Computed values

Experiment gives CoCaP2O7 (P-1) a volume of 11.65 Å³/atom (diffraction). CoCaP$_2$O$_7$ in P$\bar{1}$ was studied in r2SCAN+U, where its cell volume per atom equals 11.3 Å^3/atom.